First-principles data

We ran HSE06 on MgCdZn5S7 [R3m] and found that its calculated direct band gap is 2.904 eV.

When rhombohedral KMg₂Cd₂Bi₃ [R-3m] is calculated with PET-OMat-S (machine-learned potential), the lowest zone-center optical phonon frequency (negative if imaginary) is 22.16 cm^-1.

When Fe4Si3Ge [Im-3m] is calculated with HSE06, the calculated bandgap energy is 0.0 eV.

We ran LDA (VWN) on trigonal ordered In₀.₅Al₀.₅N [P3m1] (+1.6% [1-100] uniaxial strain) and found that its calculated bandgap energy is 1.0 eV. When In0.5Al0.5N (alloy, wurtzite, P63mc) is measured, the optical gap is 2.56 eV (film, sputtered on sapphire, degenerate n-type 10^20-10^21 cm-3, Burstein-Moss shifted).

When tetragonal Hg₅Zn₂Te₇ [I-4m2] is calculated with PET-OMat-S (machine-learned potential), the incompressibility is 35 GPa.

When monoclinic Te₃SeO₈ [C2] (P = 8 GPa) is calculated with HSEsol, the lowest zone-center optical phonon frequency (negative if imaginary) is 68.18 cm^-1.

When tetragonal BaZn₃Si [I4mm] is calculated with MS0, the density of states within about 0.2 eV of the Fermi energy is 0.378 states/eV per atom.

When tetragonal TiSiSb [P4/nmm] is calculated with PET-MAD-S 1.6 (machine-learned potential) (remark: without LO-TO splitting), the maximum zone-center phonon frequency (no LO-TO splitting) is 328 cm^-1.

When LaYAgZn [P4mm] is calculated with PET-MAD-S 1.6 (machine-learned potential), the elastic constant C44 is 24.78 GPa, the polycrystalline Poisson's ratio ν (Hill average) is 0.328, the polycrystalline longitudinal sound velocity is 3.509 km/s, the isotropic aggregate VS is 1.774 km/s and the Debye temperature from elastic constants is 202.4 K.

We ran r2SCAN on cubic K₆OTe₂ [Fm-3m] and found that its average volume per atom is 34 Å^3/atom.

We ran PBEsol on GaAlN2 [P4/nmm] (at 8 GPa) and found that its average volume per atom is 9 Å^3/atom.

We ran PET-OMAD-S (machine-learned potential) on WC-type zirconium monosulfide ((10-10) biaxial strain, ε = -1%) and found that its average volume per atom is 17 Å^3/atom. In the lab, unstrained ZrS (P4/nmm) shows a volume of 19.88 Å³/atom (diffraction).

We ran SCAN+rVV10 on cubic Tl₂VF₆ [Fm-3m] (-0.8% [111] uniaxial strain) (remark: doubtful: the average over energy may be far from the value at the Fermi level itself, and can even change the other way) and found that its density of states within about 0.2 eV of the Fermi energy is 0.872 states/eV per atom.

We ran r2SCAN on orthorhombic Ti₃NbPd₈ [Immm] and found that its ρ_calc is 9.772 g/cm^3, its mean nearest-neighbour distance is 2.680 Å, its lattice parameter along the a axis is 4.654 Å, its b lattice parameter is 8.552 Å, its c is 9.290 Å and its average distance between Nb and its 10 nearest neighbours is 2.743 Å.

We ran vdW-DF2 on cubic HfIrSn [F-43m] and found that its average volume per atom is 23 Å^3/atom.

When cubic NiZrF₆ [Fm-3m] is calculated with r2SCAN, the lowest zone-center optical phonon frequency (negative if imaginary) is -32.18 cm^-1.